First-principles data

## magnesium oxide (MgO), biaxially strained by +2.4% in the (001) plane
HSE06@PBE results
theoretical min. direct gap: 6.120 eV
lab value: unstrained MgO (Fm-3m): band gap = 7.8 eV

## ordered Sn0.25Ge0.75O2 (C2/m, monoclinic)
HSEsol results
theoretical min. direct gap: 2.621 eV

## BaSrTi2O6 (P4/mmm)
PBE results
theoretical min. direct gap: 1.990 eV
lab value: BaSrTi2O6 (alloy, Pm-3m): smallest direct gap = 3.96 eV (film, optical transmittance)

## Al3As2Sb (I-4m2)
AM05 results
theoretical min. direct gap: 1.147 eV

## ordered SrZr0.5Ti0.5O3 (Amm2, orthorhombic)
PBE results
theoretical min. direct gap: 3.150 eV

## CuPt-ordered In0.5Al0.5P
HSE06@PBE results
theoretical min. direct gap: 2.156 eV
lab value: In0.5Al0.5P (zincblende random alloy, F-43m): smallest direct gap = 2.6 eV (film, low-temperature optical absorption)

## ordered Hg0.2Cd0.8S0.6Se0.4 (R3m, rhombohedral)
PBEsol results
remark: doubtful: the gap is so narrow that the bands may be crossed or inverted
theoretical min. direct gap: 0.094 eV

## germanium telluride (GeTe) (P63/mmc, hexagonal)
optB86b-vdW results
theoretical min. direct gap: 0.315 eV